Calculated properties

compound & space group & theory & atomic volume [A^3/atom] & measured \\
\hline
sodium metaniobate (NaNbO$_{3}$) & P4mm & r2SCAN meta-GGA & 12.4 & NaNbO3 (Pbcm): volume = 11.88 Å³/atom (diffraction) \\